DFT results

With optB86b-vdW, we obtain for Fr2AgGaF6 in Fm-3m, No. 225 (remark: doubtful) a hole mass (harmonic mean over directions) of 2.361 m_e.
Calculations on V10CuAg in C2/m with HSE06 hybrid DFT yield a transverse speed of sound in a polycrystal of 2.807 km/s and an elastic Debye temperature of 397.0 K.
With PET-OMat-S (machine-learned potential), we obtain for Ba2Zn2SiPb in P-6m2, No. 187 (+1.5% shear strain between [1-100] and [11-20]) an energy relative to the unstrained cell of 0.435 meV/atom and a shear stress of 0.312 GPa.
Calculations on HfSeTe in C2/m, No. 12 with r²SCAN+rVV10+SOC yield a density of states within about 0.2 eV of the Fermi level of 0.083 states/eV per atom.
Calculations on MgTa2O6 in Amm2 with HISS yield a lowest optical phonon at the zone centre (negative if imaginary) of 66.18 cm⁻¹.
Calculations on KAgF6 in R-3m, No. 166 (at 3 GPa) with r2SCAN meta-GGA (remark: without LO-TO splitting) yield a top optical phonon of 641 cm⁻¹.
With PET-OMat-S (machine-learned potential), we obtain for Al2B in P-3m1, No. 164 a volume of 13 Å³ per atom.
With MACE-MPA-0+D3(BJ) (machine-learned potential), we obtain for Ca3Mg3N4 in C2 (remark: doubtful: the cell is unstable against strain in DFT) a shear modulus (Hill average) of 19.63 GPa, a Young's modulus (Hill average) of 54.98 GPa, a Poisson's ratio (Hill average) of 0.400, a longitudinal speed of sound in a polycrystal of 6.461 km/s, a transverse speed of sound in a polycrystal of 2.634 km/s and an elastic Debye temperature of 363.0 K.
Calculations on W3V in Cmmm, No. 65 with r²SCAN-L yield a density of states within about 0.2 eV of the Fermi level of 0.492 states/eV per atom and a mean Fermi velocity of 5.805 10⁵ m/s.
Experimentally, SrSnO3 (Pnma) has a volume of 13.13 Å³/atom (diffraction). Calculations on SrSnO3 in Imma, No. 74 with DFT-LDA yield a volume of 13 Å³ per atom.
Calculations on ordered Fe2Al0.5Ga0.5B2 in C2/m, No. 12 with SevenNet-l3i5 (machine-learned potential) yield an energy of formation of -0.4 eV per atom.
Calculations on InPO4 in Cmmm, No. 65 (+3.6% shear strain between [010] and [100]) with SevenNet-l3i5 (machine-learned potential) yield a lowest optical phonon at the zone centre (negative if imaginary) of -110.1 cm⁻¹.
Calculations on ordered Hg0.5Zn0.5Se0.75Te0.25 in Cm, No. 8 (+1.2% biaxial strain in the (001) plane) with r2SCAN meta-GGA yield a lattice constant a of 14.34 Å, a lattice constant b of 4.316 Å, a lattice constant c of 7.289 Å, a density of 6.725 g/cm³, a mean distance to the nearest neighbour of 2.535 Å and a shortest distance from Se to its first shell of neighbours of 2.442 Å.
Calculations on Rb2K2Na4Se3S in I4mm with SevenNet-0 (machine-learned potential) yield an energy of formation of -1.1 eV per atom.
Measurements on unstrained C (diamond, Fd-3m) find a highest zone-centre phonon of 1332.3 cm⁻¹ (Raman). With DFT-LDA, we obtain for C in Fd-3m (+3.38% shear strain between [001] and [110]) (remark: without LO-TO splitting) a top optical phonon of 1367 cm⁻¹.
With MACE-MPA-0 (machine-learned potential), we obtain for Mg2Pb2SnS5 in R3m (+2.4% uniaxial strain along [0001], other dimensions held) (remark: without LO-TO splitting) a top optical phonon of 287 cm⁻¹.